C7H6AgClO3 in C2/c, monoclinic was studied in r2SCAN+rVV10, where its volume equals 10.8 Å3/atom.
TaFeCoSn in F-43m, cubic was studied in r2SCAN + SOC, where its tantalum orbital moment m_orb for S ∥ a equals -0.003 μB, its iron orbital moment m_orb for S ∥ a equals 0.024 μB and its cobalt orbital moment m_orb for S ∥ a equals 0.059 μB.
Within r2SCAN, CaNiRh2Ga4 in R-3m, rhombohedral is found to have a lightness in the CIE L*a*b* color space of 78, a CIE 1976 a* coordinate of 5, a b* of 10 and a C* value in CIELAB color space of 11.
Within r2SCAN+rVV10, NH4B11O16(OH)2 in C2/c, monoclinic is found to have an electron effective mass m_e* at 4° to [101] of 0.57 m0, an electron effective mass along b of 0.62 m0 and an electron effective mass m_e* at 13° to [10−1] of 0.68 m0.
Mg2Rh3Sb in P-3m1, trigonal was studied in r2SCAN, where its reflectance at 450 nm equals 47 %, its reflectance at 550 nm equals 50 %, its reflectance at 633 nm equals 50 % and its reflectance at 650 nm equals 50 %.
In the lab, C6H18MgN4O12S2 (P-1) shows a volume of 9.91 Å³/atom (298 K, diffraction). C6H18MgN4O12S2 in P-1, triclinic was studied in r2SCAN+rVV10, where its volume equals 9.4 Å3/atom.
CdV2O6 in C2/m, monoclinic was studied in r2SCAN, where its mean net atomic charge of Cd from Bader analysis equals 1.46 e, its mean net atomic charge of V from Bader analysis equals 2.31 e and its mean net atomic charge of O from Bader analysis equals -1.01 e.
K3SnSe3 in P21/c was studied in r2SCAN+rVV10, where its main component V_zz of the EFG tensor at Sn equals -5.28 ×10²¹ V/m² and its asymmetry parameter of the electric field gradient at Sn equals 0.17.
Within r2SCAN+U, FeF2 in C2/m, monoclinic is found to have a theoretical E_g^dir of 3.08 eV.
Within r2SCAN, Ti2Co2Ga in P4/mbm, tetragonal is found to have an imaginary part of the interband dielectric function at 3 eV of 21 and an imaginary part of the interband dielectric function at 5 eV of 9.4.
Within r2SCAN, MgAg3Al2 in P6_3/mmc, hexagonal is found to have a density of electronic states at ε_F of 0.27 per eV per atom.
Within r2SCAN, Y3TiNi8 in R3m is found to have a reflectance at 450 nm of 55 %, a reflectance at 550 nm of 61 %, a reflectance at 633 nm of 66 % and a reflectance at 650 nm of 67 %.
Within r2SCAN, Sr2PtCu3Ge4 in P-4m2, tetragonal is found to have a reflectance at 450 nm of 31 %, a reflectance at 550 nm of 59 %, a reflectance at 633 nm of 69 % and a reflectance at 650 nm of 70 %.
V3Se2S2 in C2/m, monoclinic was studied in r2SCAN, where its log-log slope of magnetic moment versus volume equals 0.63 and its bulk modulus −V(∂P/∂V) equals 73.8 GPa.
Within r2SCAN, ScMgAg2 in Fm-3m is found to have a theoretical E_gap of 0.00 eV.
Within r2SCAN, TbMn6Sn6 in P6/mmm is found to have an unscreened Drude plasma frequency ħω_p of 3.75 eV, a minimum Drude plasma frequency over polarization directions of 3.28 eV, a lowest plasmon excitation energy of 14.68 eV, a Q_LSP (−ε′/ε″) at 633 nm of 0.20, a total solar absorptance of an opaque surface of 39 % and a light transmittance τ_v of a 10 nm layer of 26 %.
Within r2SCAN, Sr2Cu(SeO3)3 in P-1, triclinic is found to have an elastic stiffness C45 of -5.3 GPa, an elastic stiffness C46 of -0.8 GPa and an elastic stiffness C56 of -4.1 GPa.
Within r2SCAN+rVV10, C11H10MoNO4Pt in P-1, triclinic is found to have a number of 5d electrons per platinum atom in filled states of 8.8, a mean energy of the filled platinum 5d states measured from the valence band edge of -2.60 eV, a number of 2p electrons per carbon atom in filled states of 2.6, a mean energy of the filled carbon 2p states measured from the valence band edge of -5.77 eV, a number of 2p electrons per oxygen atom in filled states of 4.4 and a mean energy of the filled oxygen 2p states measured from the valence band edge of -6.37 eV.
Within r2SCAN, Mn2Ni3Pt3 in Pmmm, orthorhombic is found to have a Mn-projected spin moment magnitude from a calculation with spin-orbit coupling of 3.80 μB, a Ni-projected spin moment magnitude from a calculation with spin-orbit coupling of 0.81 μB, a Pt-projected spin moment magnitude from a calculation with spin-orbit coupling of 0.29 μB and a net spin moment with SOC of 10.65 μB per formula unit.
Within r2SCAN, YHf in P-6m2, hexagonal is found to have an average interband contribution to Im(ε) in the 800–2500 nm range of 29.
Within r2SCAN, Ac2PuN4 in I4/mmm, tetragonal is found to have an average interband contribution to Im(ε) in the 800–2500 nm range of 3.3.
Within r2SCAN, Hf4ZnN2 in Cmcm, orthorhombic is found to have an elastic stiffness C11 of 352 GPa, an elastic stiffness C12 of 130 GPa, an elastic stiffness C13 of 105 GPa, an elastic stiffness C22 of 307 GPa, an elastic stiffness C23 of 130 GPa and an elastic stiffness C33 of 341 GPa.
Within r2SCAN+U, NiSnF6 in R-3 is found to have a number of 2p electrons per fluorine atom in filled states of 5.6 and a mean energy of the filled fluorine 2p states measured from the valence band edge of -2.72 eV.
Within r2SCAN, Ni4ZnN in C2/c is found to have an imaginary part of the interband dielectric function at 0.5 eV of 61, an imaginary part of the interband dielectric function at 0.75 eV of 42, an imaginary part of the interband dielectric function at 1 eV of 33, an imaginary part of the interband dielectric function at 1.25 eV of 28, an imaginary part of the interband dielectric function at 1.5 eV of 25 and an imaginary part of the interband dielectric function at 2 eV of 19.
Ca2Mg3Al in R-3m, rhombohedral was studied in r2SCAN, where its real part of the dielectric constant at a wavelength of 633 nm equals -15 and its imaginary permittivity ε″ at 633 nm equals 10.
Within r2SCAN, tetragonal Gd2Mo3O12 is found to have a conduction-band effective mass of 2.30 m0.
CrNiPt2 in P4/mmm, tetragonal was studied in r2SCAN, where its net magnetic moment μ equals 0.97 μ_B/atom.
Tl3Pu2Br8 in C2/m, monoclinic was studied in r2SCAN+rVV10, where its volume equals 36.1 Å3/atom.
Ti2Cu in Cmcm was studied in r2SCAN, where its density of electronic states at ε_F equals 0.97 per eV per atom.
YScIrO6 in P-31c, trigonal was studied in r2SCAN, where its largest spin magnetic moment in an atom-centered sphere equals 1.13 μB.
SrSnSi in C2/m, monoclinic was studied in r2SCAN, where its number of 5s electrons per tin atom in filled states equals 1.5, its E_F-referenced center of mass of the occupied Sn 5s partial DOS equals -7.84 eV, its number of 5p electrons per tin atom in filled states equals 3.1, its E_F-referenced center of mass of the occupied Sn 5p partial DOS equals -2.99 eV, its number of 3p electrons per silicon atom in filled states equals 3.2 and its E_F-referenced center of mass of the occupied Si 3p partial DOS equals -3.30 eV.
BaPd3Ag2 in P6/mmm, hexagonal was studied in r2SCAN, where its bulk resistivity times mean free path along the axis where the product is largest equals 22.6 ×10⁻¹⁶ Ω m².